formula	symmetry	system	functional	remark	result	lab value
SnTaTi₂	Cmcm, orthorhombic	-	r²SCAN+SOC	-	ΔEf -0.30 eV per atom	-
Ag₂TiZrSi₄	P4mm, tetragonal	-	r²SCAN+SOC	-	mean density of states in a window of roughly ±0.2 eV centred on EF 0.384 states/eV per atom	-
Mg2GeO4	Imma	-	DFT (PBEsol)	without LO-TO splitting	top zone-centre optical mode 687 cm-1	Mg2GeO4 (Fd-3m): highest zone-centre phonon 777 cm⁻¹ (powder, Raman)
Sn₃Rh₃Zr₃Li₂Na	Imm2, orthorhombic	-	PBEsol+DMFT	-	largest local d moment surviving at long times in the paramagnet 0.010 μB; largest equal-time local magnetic moment of any d shell 1.188 μB	-
AlInTe₃	C2/m, monoclinic	-	HSE06+D3(BJ)	without LO-TO splitting	top zone-centre optical mode 349 cm-1	-
SnPb₂CaTe₄	P4/mmm, tetragonal	on the lattice of SrPb2SnTe4	r2SCAN meta-GGA	without LO-TO splitting	top zone-centre optical mode 136 cm-1	-
GeHf₃O₈	P2/m, monoclinic	-	r2SCAN meta-GGA	without LO-TO splitting	top zone-centre optical mode 818 cm-1	-
ZnCo₂Zr	I4/mmm, tetragonal	on the lattice of VCo2Zn	PBEsol+DMFT	-	calculated electronic band gap 0.00 eV	-
GaSb₂O₄Br	P4/mmm, tetragonal	-	DFT (PBEsol)	-	RI at 193 nm 1.408; extinction coefficient κ (λ = 193 nm) 1.883; long-wavelength refractive index n∞ averaged over polarisation directions 2.619	-
BiBa₂SbO₆	R-3, rhombohedral	+2% biaxial strain in the (0001) plane, other dimensions held	PET-OMAD-S (machine-learned potential)	-	strain energy 10.86 meV/atom; direction-averaged in-plane stress σip (positive for tension) 5.293 GPa	-
LuAcNa₂Te₄	P2/m, monoclinic	-	HSE06 hybrid DFT	-	min. optical phonon freq. at Γ (imag. as negative) 40.30 cm-1	-
Z-phase CrNbN	-	+2% uniaxial strain along [001]	HISS	-	mean density of states in a window of roughly ±0.2 eV centred on EF 0.276 states/eV per atom; strain energy 6.377 meV/atom; tension-positive uniaxial stress 8.925 GPa	-
L12 AgPt₃	-	-	HSE06 hybrid DFT	-	Fermi velocity averaged over the Fermi surface 5.518 10⁵ m/s	-
TiO2	R3m	on the lattice of MoO2	r²SCAN+D3(BJ)	-	average nearest-neighbor distance 1.971 Å; mean Ti-site bond distance (CN = 6) 1.971 Å	-
Ga2AsSb	Pmm2	-	r2SCAN meta-GGA	-	θD from elastic constants 300.3 K	-
Zn₂HgMg₂Se₅	I-4m2, tetragonal	-	PET-MAD-S 1.6+D3(BJ) (machine-learned potential)	-	K0 54 GPa	-
Al₃Ga₃B₂P₈	R3m, rhombohedral	-	HISS+SOC	-	calculated electronic band gap 1.84 eV	-
Lu₂MgC₂	P-3m1, trigonal	-	DFT (PBEsol)	without LO-TO splitting	top zone-centre optical mode 468 cm-1	-
ordered W₀.₅Mo₀.₅O₂	R3m, rhombohedral	-	r2SCAN meta-GGA	-	calculated electronic band gap 0.49 eV	-
KC4N3	P-1	-	HSE06+BSE	-	EB of the lowest-lying direct exciton 3.212 eV; energy of the lowest optically active exciton 3.846 eV	-
GaIn4P2As3	Imm2	-	PET-MAD-S 1.6 (machine-learned potential)	-	ΔEf -0.38 eV per atom	-
Pt₃Cs₂Se₄	Fmmm, orthorhombic	-	r2SCAN meta-GGA	-	calculated electronic band gap 1.51 eV	-
YLuO3	R32	on the lattice of YScO3	r2SCAN meta-GGA	-	average nearest-neighbor distance 2.152 Å; mean Lu-site bond distance (CN = 6) 2.194 Å	-
Sn₃AlCa₂Ge₄	Cm, monoclinic	-	DFT-LDA	doubtful: it includes the strain energy of another functional's geometry	enthalpy of mixing ΔH_mix from the P-3m1 end members CaAl₂Ge₂ and CaSn₂Ge₂ 30.35 meV/atom	-